| Compound | Space group | Case | observed | Method | Remark | Result |
|---|---|---|---|---|---|---|
| tetradymite-type Sb2SeTe2 | - | Al dopant on a Sb site (Al_Sb), sublattice concentration 1/14 | - | HSE06 | doubtful: it includes the strain energy of another functional's geometry | substitutional energy -1.16 eV |
| Ca4Mg3 | R-3 | - | - | HSE06 | doubtful: it includes the strain energy of another functional's geometry | ΔHf -0.04 eV atom⁻¹ |
| Rh2Sb(100) slab | Pnma | 11.4-Å-thick slab | - | N12 | doubtful: it includes the strain energy of another functional's geometry | surface energy 1.52 J m⁻² |
| YCu4P2(001) slab | P42/mnm | 5.6-Å-thick slab | - | PBEsol | - | calculated Eg 0.00 eV |
| stannite Cu2ZnSiS4 | I-42m | Cl dopant on a S site (Cl_S), sublattice concentration 1/16 | - | PBEsol | doubtful | substitutional energy 1.78 eV |
| Mg3V2O8 | R-3m | - | Mg3V2O8 (Cmce): optical gap 3.85 eV (fundamental absorption boundary, optical absorption) | HSE06 | - | calculated Eg 5.13 eV |
| CsRb4Br5 | Immm | Sr dopant on a Rb site (Sr_Rb) (site 2 of 2), sublattice concentration 1/12 | - | r2SCAN | - | substitutional energy 0.98 eV |
| YInO3 | P63cm | Pd dopant on an In site (Pd_In), sublattice concentration 1/6 | undoped YInO3 (P63cm): band gap 3.8 eV (powder, diffuse reflectance edge) | r2SCAN | - | calculated largest energy gap near the Fermi level 0.735 eV; calculated gap between the highest occupied and lowest unoccupied levels 0.735 eV |
| AcFBrI | - | neutral missing Ac atom (V_Ac) in a sheet, 36 atoms/cell | - | HISS | doubtful | ionization energy 7.46 eV |
| Ba8Au5Ag | I-4 | neutral Ba vacancy (next to 3 Au), 28-atom cell | - | HSE06 | - | near-Fermi-level density of states (DOS, window half-width ≈ 0.4 eV) 0.620 states/eV per atom |
| Y2Ni2Sn | P4/mbm | - | - | SevenNet-l3i5 (machine-learned potential) | - | GH 22.91 GPa; Young's modulus (Voigt–Reuss–Hill average) 63.25 GPa; elastic constant C11 114.5 GPa; elastic constant C12 80.85 GPa; elastic constant C13 77.79 GPa; elastic constant C33 98.37 GPa |
| rock-salt ScS | - | - | volume 17.23 Å³/atom (diffraction) | PBEsol | - | average volume per atom 17.1 Å3/atom |
| chalcopyrite MgSiP2 | I-42d | Zr substituting for Mg, 1 in 10 | - | r2SCAN | - | total magnetic moment per cell 1.998 Bohr magnetons; maximum spin magnetic moment on a single atom 0.886 Bohr magnetons |
| MgZr2 | C2/m | (10-11) surface, 8.2 Å film | - | HSE06 | - | calculated Eg 0.00 eV |
| WSnS2Te2 | Cm | Sb dopant on a Te site (Sb_Te) (9-fold site), sublattice concentration 1/12 | - | rev-vdW-DF2 | - | near-Fermi-level density of states (DOS, window half-width ≈ 0.4 eV) 0.391 states/eV per atom |
| Cs2NbClI5 | I4mm | neutral I vacancy (site 1 of 2), 36-atom cell | - | LDA | - | near-Fermi-level density of states (DOS, window half-width ≈ 0.4 eV) 0.833 states/eV per atom |
| GdB4 | P4/mbm | Ca dopant on a Gd site (Ca_Gd), sublattice concentration 1/8 | - | r2SCAN | - | near-Fermi-level density of states (DOS, window half-width ≈ 0.4 eV) 0.129 states/eV per atom; spin polarization near EF -11.41 %; total magnetic moment per cell 49.23 Bohr magnetons; maximum spin magnetic moment on a single atom 7.022 Bohr magnetons |
| Ca3MgC6 | Pm | - | - | r2SCAN | - | ΔHf -0.22 eV atom⁻¹ |
| orthorhombic Cd2SnO4 | - | Co dopant on a Cd site (Co_Cd), sublattice concentration 1/8 | - | r2SCAN+rVV10 | - | total magnetic moment per cell 3 Bohr magnetons; maximum spin magnetic moment on a single atom 2.659 Bohr magnetons |
| K2HgSnSe4(100) slab | I-42m | 12.0-Å-thick slab | - | vdW-DF-cx | doubtful: it includes the strain energy of another functional's geometry | surface energy 0.33 J m⁻² |
| B2 PtAl(110) slab | Pm-3m | 6.5-Å-thick slab | - | r2SCAN | - | surface energy 1.10 J m⁻² |
| Sr3Al2Sn2(100) slab | Immm | 4.5-Å-thick slab | - | HSE06 | doubtful: it includes the strain energy of another functional's geometry | surface energy 0.79 J m⁻² |
| Al2Nb2C3 | C2/m | - | - | PBEsol | - | near-Fermi-level density of states (DOS, window half-width ≈ 0.4 eV) 0.372 states/eV per atom; GH 90.01 GPa; Young's modulus (Voigt–Reuss–Hill average) 233.5 GPa; maximum zone-centre vibrational frequency of the computational cell 698.4 cm^-1; Poisson's ratio (Voigt–Reuss–Hill average) 0.297; polycrystalline P-wave velocity 7.418 km/s |
| RhNiCu2(100) slab | I-4m2 | 3.6-Å-thick slab | - | PBEsol | - | work function 5.00 eV |
| Ga6PAs5(100) slab | C2 | 6.0-Å-thick slab | - | HSE12 | - | electron affinity 4.54 eV |
| VMo3(010) slab | Immm | 10.9-Å-thick slab | - | HSE12s | - | near-Fermi-level density of states (DOS, window half-width ≈ 0.2 eV) 0.618 states/eV per atom |
| Ti2Cr | I4/mmm | - | - | LDA | - | near-Fermi-level density of states (DOS, window half-width ≈ 0.2 eV) 1.757 states/eV per atom; average electron speed at the Fermi level 2.367 10⁵ m/s |
| ScNi8Au3 | R3m | - | - | r2SCAN | - | near-Fermi-level density of states (DOS, window half-width ≈ 0.4 eV) 1.048 states/eV per atom |
| BeCdSe2 | Pmn21 | - | - | HSE06 | doubtful | mh* (harmonic average over directions) 0.718 mₑ |
| Ru3B(110) slab | Cmcm | 13.3-Å-thick slab | - | optB88-vdW | - | work function 4.71 eV |
| Mo3Si4 | I4/mmm | - | - | PBEsol | - | average volume per atom 13.6 Å3/atom |
| Sc2Pt2Ga | Immm | - | - | MACE-MPA-0 (machine-learned potential) | without LO-TO splitting | highest optical phonon frequency at Γ 237 cm^-1 |